Computed values

At the PBEsol level, sulvanite-type copper vanadium telluride shows a volume per atom of 24.4 Å³/atom.
At the r²SCAN level, Au3Sn [Fm-3m] shows a volume per atom of 19.3 Å³/atom.
According to PBEsol, Au3Cu5Sb8 [P-3m1] has a volume per atom of 20.4 Å³/atom.
According to optB88-vdW, HfSSe [P3m1] has a volume per atom of 24.0 Å³/atom.
According to PBEsol, WCrO6 [P4cc] has a volume per atom of 12.4 Å³/atom.
According to PBEsol, FeMnPtNi [Pmmm] has a volume per atom of 12.3 Å³/atom.
According to PET-OMAD-S (machine-learned potential), InGa3O6 [Cm] (at 6 GPa) has a volume per atom of 10.5 Å³/atom.
Measurements on unstrained CrSb (P63/mmc) find a volume of 19.88 Å³/atom (diffraction). At the PET-OMat-S (machine-learned potential) level, NiAs-type chromium monoantimonide [P63/mmc] (+2% uniaxial strain parallel to [11-20]) shows a volume per atom of 20.6 Å³/atom.